With SevenNet-0 (machine-learned potential), we obtain for InGaSb2 (C222) an E_f of 0.04 eV/atom.

With r²SCAN, we obtain for La2BiAlO6 (P4/mmm) a volume per atom of 14.1 Å³ per atom.

Calculations on Zn₃SSe₂ (I4̄m2, tetragonal) with PBE0@PBE yield a calculated energy band gap of 3.34 eV.

With GGA-PBE, we obtain for MgZn7O8 (Pm) (-1.5% uniaxial strain along [001], other dimensions held) an electron effective mass of 0.18 m_0.

Calculations on LaYCu₂Sb₄ (P4mm, tetragonal) with GGA-PBEsol yield an E_f of -0.71 eV/atom.

Calculations on Eu₂Ru₅Si₉ (I4/mmm, tetragonal) with PBE+U yield an E_f of -0.33 eV/atom.

Experiment gives unstrained YTaO4 (P2/c) a volume of 12.25 Å³/atom (diffraction). Calculations on YTaO₄ (P2₁, monoclinic) (+0.8% biaxial strain parallel to (001)) with GGA-PBE yield a volume per atom of 12.3 Å³ per atom.

With PBE+D2, we obtain for wurtzite AlAs (+1.5% biaxial strain parallel to (0001)) a ΔE vs. the undeformed cell of 5.001 meV atom⁻¹ and an average in-plane stress (tensile positive) of 2.332 GPa.

Calculations on In2GaSb3 (P3m1) with GGA-PBE yield an incompressibility of 38 GPa.

Calculations on Fe₃NiP₄ (Pm, monoclinic) (uniaxial [100] strain of +3%, laterally clamped) with GGA-PBEsol yield a DOS within ~0.2 eV of E_F of 0.463 states/eV per atom, a ΔE vs. the undeformed cell of 12.84 meV atom⁻¹ and a σ (uniaxial, tension positive) of 11.98 GPa.

With GGA-PBE, we obtain for Ga (Im3̄m, cubic) (remark: doubtful) a relative total energy (Cmce phase taken as zero) of 19.52 meV atom⁻¹.

Calculations on Ti₂PtNiSi₂ (P2₁/m, monoclinic) with GGA-PBEsol yield a DOS within ~0.4 eV of E_F of 0.514 states/eV per atom.

With GGA-PBE, we obtain for Al₂AsSb (P4̄m2, tetragonal) (remark: doubtful) a direction-averaged optical dielectric constant of 11.24 and a static refractive index n(0) averaged over directions of 3.353.

Calculations on SbTiO₃ (R3m, rhombohedral) with MACE-MPA-0 (machine-learned potential) yield an elastic stiffness c44 of 29.05 GPa, a Voigt-Reuss-Hill Poisson ratio ν_VRH of 0.338, a polycrystalline longitudinal sound velocity of 5.204 km/s, a polycrystalline shear wave velocity of 2.574 km/s and a Debye temperature from elastic constants of 358.2 K.

As measured, unstrained MgSiN2 (wurtzite-derived orthorhombic, Pna21) has a highest zone-centre phonon of 1026 cm⁻¹ (powder, Raman). Calculations on MgSiN2 (P3m1) (on the lattice of MgGeN2) with GGA-PBEsol (remark: without LO-TO splitting) yield a highest-frequency Γ mode without LO–TO splitting of 972 1/cm.

Calculations on Be₁₂Pt (I4/mmm, tetragonal) (+1.5% axial strain in the [001] direction) with AM05 yield a DOS within ~0.4 eV of E_F of 0.151 states/eV per atom, a ΔE vs. the undeformed cell of 1.827 meV atom⁻¹ and a σ (uniaxial, tension positive) of 4.641 GPa.

With GGA-PBEsol, we obtain for Au₆GaSb (Pmm2, orthorhombic) a calculated energy band gap of 0.00 eV.

With GGA-PBE, we obtain for TbCoGa₅ (P4/mmm, tetragonal) a net magnetization of 0.82 μB/atom.

With optB88-vdW, we obtain for MgZnCo₂F₁₀ (C2, monoclinic) a volume per atom of 12.3 Å³ per atom.

Calculations on MgCdNF (P3m1, trigonal) with GGA-PBEsol yield an E_f of -0.97 eV/atom.

With HSE06@PBE, we obtain for pyrochlore Cd₂Ta₂O₇ (+1% axial strain in the [110] direction) a calculated lowest direct bandgap of 4.062 eV.

With GGA-PBEsol, we obtain for Fe₃NiB₂ (Fmm2, orthorhombic) (sheared by +3.6% between the [100] and [010] axes) a mean nearest-neighbor separation of 2.105 Å, a shortest B–X distance (X in the first shell) of 2.083 Å and a longest B–neighbour distance in the first coordination sphere of 2.160 Å.

With GGA-PBEsol, we obtain for Na₂IrO₃ (C2/m, monoclinic) a shortest Ir–X distance (X in the first shell) of 2.028 Å and a longest Ir–neighbour distance in the first coordination sphere of 2.042 Å.

Calculations on MnFeNi (P3m1) with PET-OMat-S (machine-learned potential) yield an elastic stiffness c44 of 90.64 GPa, a Voigt-Reuss-Hill Poisson ratio ν_VRH of 0.141, a polycrystalline longitudinal sound velocity of 5.281 km/s, a polycrystalline shear wave velocity of 3.414 km/s and a Debye temperature from elastic constants of 505.9 K.